Computed values

formula  symmetry  case  functional  result  lab value
ScB6As7  R3  on the lattice of AlB6As7  DFT-PBEsol  single-crystal elastic constant C33 252.3 GPa; single-crystal elastic constant C44 34.18 GPa; Voigt-Reuss-Hill Poisson ratio ν_VRH 0.376; polycrystalline longitudinal sound velocity 5.852 km/s; S-wave velocity of the polycrystalline material 2.607 km/s; Debye temperature derived from elastic moduli 356.7 K  -
B11 TiAu  P4/nmm  +1.5% biaxial strain in the (110) plane  AM05  cell volume per atom 16.7 A^3/atom  unstrained TiAu (Pm-3m): volume = 17.23 Å³/atom (diffraction)